Calculated properties

Task: estimate the PBEsol result for orthorhombic HgCd<sub>2</sub>STe<sub>2</sub> (Imm2).
Answer: mean atomic volume 30.8 A^3/atom

Q: What does PET-OMat-S (machine-learned potential) give for γ-FeLiO<sub>2</sub> (I4<sub>1</sub>/amd) (remark: not the ground state)?
A: The mean atomic volume is 9.3 A^3/atom.

Task: estimate the SevenNet-0+D3(BJ) (machine-learned potential) result for trigonal SnO<sub>2</sub> (P3<sub>2</sub>21).
Answer: mean atomic volume 15.8 A^3/atom
In the lab, SnO2 (P42/mnm) shows a volume of 11.92 Å³/atom (diffraction).

Task: estimate the PBEsol result for monoclinic CuPt (C2/m).
Answer: mean atomic volume 13.3 A^3/atom

Task: estimate the r2SCAN+D3(BJ) result for ZrMo2O8 (P-3m1).
Answer: mean atomic volume 15.7 A^3/atom
As measured, ZrMo2O8 (C2/c) has a volume of 13.00 Å³/atom (diffraction).

Task: estimate the PET-OMat-S (machine-learned potential) result for cubic AlAg<sub>2</sub>Sc (Fm-3m).
Answer: mean atomic volume 18.0 A^3/atom
In the lab, it shows a volume of 17.68 Å³/atom (diffraction).

Task: estimate the PBEsol result for HfZrSiGeO8 (I-4m2).
Answer: mean atomic volume 11.2 A^3/atom

Task: estimate the PBEsol result for tetragonal AlGaBiInSb<sub>4</sub> (I-4).
Answer: mean atomic volume 33.6 A^3/atom

Q: What does PBEsol give for rhombohedral Ga<sub>5</sub>P<sub>4</sub>As (R3m)?
A: The mean atomic volume is 20.6 A^3/atom.

Q: What does PBE give for monoclinic AlGaAsSb (Pm)?
A: The mean atomic volume is 26.9 A^3/atom.

Q: What does MACE-MPA-0 (machine-learned potential) give for triclinic Nb<sub>2</sub>LuYO<sub>8</sub> (P1)?
A: The mean atomic volume is 12.3 A^3/atom.

Task: estimate the LDA result for hexagonal AgCo (P-6m2).
Answer: mean atomic volume 13.3 A^3/atom

Task: estimate the EAM (force field) result for orthorhombic Mo<sub>2</sub>W<sub>2</sub>Ta (Fmm2).
Answer: mean atomic volume 16.1 A^3/atom

Task: estimate the PET-MAD-S 1.6 (machine-learned potential) result for IrPt (R-3m).
Answer: mean atomic volume 14.8 A^3/atom

Q: What does PBEsol give for orthorhombic MgLiN?
A: The mean atomic volume is 10.4 A^3/atom.

Q: What does PET-OMAD-S (machine-learned potential) give for D019 InTi<sub>3</sub> (P6<sub>3</sub>/mmc)?
A: The mean atomic volume is 17.5 A^3/atom.